Calculations on an atomically thin sheet of ordered WS0.5Se1.5 (P2/m) (2-layer stack) with PBE+D3(BJ) yield a directionally averaged hole effective mass (harmonic mean) of 1.193 m_e.

Calculations on a neutral Zn vacancy (site 1 of 3) in Mg3Zn3Se5O (R3) (24-atom cell) with PBE+D3 (remark: doubtful: the moment doesn't fit the electron count, so bands are partly filled on this k-mesh) yield a net spin magnetization integrated over the cell of 1.483 μB and a highest spin moment of any atom of 0.439 μB.

With PBEsol, we obtain for neutral interstitial tantalum (Ta_i) in half-Heusler TaRuSb (relative to the pure elements, supercell of 24 atoms) (remark: doubtful: it includes the strain energy of another functional's geometry) a defect formation energy of 2.55 eV.

Calculations on neutral interstitial sulfur (S_i) in ordered CdS0.5Se0.5 (P3m1) (36 atoms per supercell) with r2SCAN yield a largest host-atom relaxation distance of 1.121 angstrom.

With MEAM (force field), we obtain for Li3Mg2 (C2/m) an atomic volume of 21.2 A^3/atom.

Calculations on the TiTa(010) surface (Cmmm) (9.2 Å thick film) with PBEsol yield a density of states within about 0.2 eV of the Fermi energy of 1.789 states/eV per atom.

Calculations on an atomically thin sheet of Bi3SbTe6 (Pm) (layer count 1) with HSE06 yield a computed band gap of 1.34 eV.

With r2SCAN, we obtain for neutral interstitial oxygen (O_i) in rock salt PbSe (32-atom supercell, Pb-rich conditions) (remark: doubtful: it includes the strain energy of another functional's geometry) a defect formation energy of -0.39 eV.

Calculations on a (11-20) thin film of SrSi2 (~10 Å thick) with PBE yield a computed band gap of 0.00 eV.

Calculations on Mg6SeS2Te3 (P-62m) with PET-OMAD-S (machine-learned potential) yield an atomic volume of 22.1 A^3/atom.

With r2SCAN+rVV10, we obtain for an atomically thin sheet of HfTaS2Te2 (P2/m) (layer count 1) a vacuum work function of 4.72 eV.

Calculations on Ni2GeSi (P21) with PBEsol yield an atomic volume of 11.9 A^3/atom.

Calculations on Pb2SO5 (C2/m) with PBE0@PBE yield a computed band gap of 5.17 eV.

With HSE06@PBE, we obtain for the ZnSn2O5(001) surface (Cmcm) (15.6 Å thick film) a computed band gap of 2.21 eV.

Calculations on ordered In0.75Ga0.25Se (P3m1) with LDA yield a computed energy separation between the highest filled and lowest empty states of 0.177 eV.

Calculations on the Ga4AlN3P2(11-20) surface (R3m) (5.1 Å thick film) with PBEsol yield an E_vac − E_VBM of 5.19 eV.

With PW91, we obtain for the (0001) surface of α-quartz SiO2 (P3221) (7.3 Å film) a computed smallest valence-to-conduction band gap at the same k-point of 3.743 eV. When bulk SiO2 (P42/mnm) is measured, the optical gap is 8.75 eV (single crystal, 290 K, optical absorption threshold).

With HSEsol, we obtain for the InAl2NP2(11-20) surface (P3m1) (5.6 Å thick film) a computed smallest valence-to-conduction band gap at the same k-point of 1.481 eV.

With r2SCAN+rVV10, we obtain for romarchite (SnO) a density of states within about 0.4 eV of the Fermi energy of 0.037 states/eV per atom.

Calculations on the L12 MnNi3(111) surface (6.1 Å thick film) with PBEsol yield an average nearest-neighbor distance ⟨d_NN⟩ of 2.452 angstrom, a slab thickness d between the centres of the outermost atoms of 4.156 angstrom and a shortest nearest-neighbor distance of 2.446 angstrom.

With PBE, we obtain for neutral interstitial oxygen (O_i) in L1₁-ordered PtCu (32 atoms per supercell) a largest host-atom relaxation distance of 0.286 angstrom.

Calculations on an atomically thin sheet of HfSe2 with HSE06 yield an E_vac − E_VBM of 5.95 eV.

Calculations on the rutile-type RuO2(100) surface (8.9 Å thick film) with PBE yield a computed band gap of 0.00 eV. Measurements on bulk RuO2 (rutile, P42/mnm) find a band gap of 0 eV (metallic, no gap).

Calculations on ordered TiGa0.5Al0.5 (Pmmm) with vdW-DF-cx yield a computed band gap of 0.00 eV.

Calculations on the fcc Ti(110) surface (12.9 Å thick film) with r2SCAN yield a γ_surf of 2.02 J/m^2. Experimentally, Ti (P63/mmc) has a mean surface energy of 1.7 J/m².

Calculations on the wurtzite CdO(10-10) surface (P6_3mc) (9.3 Å thick film) with r2SCAN yield an E_vac − E_VBM of 5.70 eV.

Calculations on the CsNiCl3-type CsCdBr3(10-10) surface (19.8 Å thick film) with RPBE yield an electron affinity (EA) of 2.53 eV.

With PBEsol+D3(BJ), we obtain for an atomically thin sheet of LiO4I (I4_1/a) (4-layer stack) an electron affinity (EA) of 6.49 eV.

With SevenNet-0 (machine-learned potential), we obtain for Al12P9SbAs2 (Cm) a Hill-averaged shear modulus G_H of 33.41 GPa, a Young's modulus E in the Hill approximation of 88.20 GPa, a highest Γ-point phonon frequency of the simulation cell of 414.9 cm^-1, a mixing enthalpy with respect to R3m Al4P3As and R3m Al4P3Sb of -2.149 meV atom⁻¹, a VRH Poisson's ratio of 0.320 and an empirical-model Hv of 5.044 GPa.

With r2SCAN, we obtain for MnInV2O8 (C2/m) (remark: doubtful: the run may have ended in a false, metastable or unconverged electronic or spin state) a highest spin moment of any atom of 2.227 μB.

Calculations on the SnO2(0001) surface (P3_221) (10.4 Å thick film) with r2SCAN yield a γ_surf of 0.68 J/m^2.

Calculations on BiSbS2Te (Cm) with PBE+D3(BJ) (remark: doubtful) yield a directionally averaged hole effective mass (harmonic mean) of 0.427 m_e.